r2SCAN predicts that Ni8AgAu intermetallic [P2/m] has an average distance d_avg from Ag to the 12 nearest atoms of 2.672 angstrom and an average distance d_avg from Au to the 12 nearest atoms of 2.666 angstrom. DSH gives Cd3 Mg2 S1 Te4 [R3m] a calculated minimum vertical band gap of 2.190 eV. r²SCAN+rVV10 gives Br1 Cl3 Sn2 [Cmcm] a density of 3.522 g/cc, an average nearest-neighbor distance ⟨dNN⟩ of 2.729 angstrom, a lattice constant a of 4.532 angstrom, a b-axis length of 12.45 angstrom, a lattice constant c of 14.16 angstrom and a Cl-site bond distance averaged over the first neighbor shell of 3.231 angstrom. MACE-MPA-0 (machine-learned potential) predicts that Ta4Mo5 intermetallic [P-3m1] has an elastic tensor component C44 of 131.4 GPa, a ν (Hill average) of 0.345, a speed of sound (longitudinal, polycrystalline) of 5.611 km/s, a polycrystalline transverse sound velocity of 2.732 km/s and a ΘD (elastic) of 357.8 K. TPSS predicts that Rh4NiRuAl6 intermetallic [I4/mmm] (remark: doubtful: it includes the strain energy of another functional's geometry) has a heat of formation of -0.96 eV per atom. r2SCAN gives Ru7Rh intermetallic [Fmm2] a calculated band gap of 0.00 eV. r²SCAN+SOC gives Pb2 Se1 Te1 [Pmmn] (remark: doubtful: the gap is so narrow that the bands may be crossed or inverted) a calculated band gap of 0.10 eV. Measurements on PbSe0.5Te0.5 (alloy, Fm-3m) find a band gap of 0.3 eV (300 K, optical gap). LDA (VWN) gives NaLi3Cl3Br [Pm-3m] a directionally averaged hole effective mass (harmonic mean) of 1.073 m0.